When Cs2AgBiBr6 in Fm-3m (at 1 GPa) is calculated with HSE06@PBE, the computed smallest valence-to-conduction band gap at the same k-point is 3.247 eV. Measurements on Cs2AgBiBr6 (Fm-3m) find a smallest direct gap of 2.5 eV (film, optical absorption).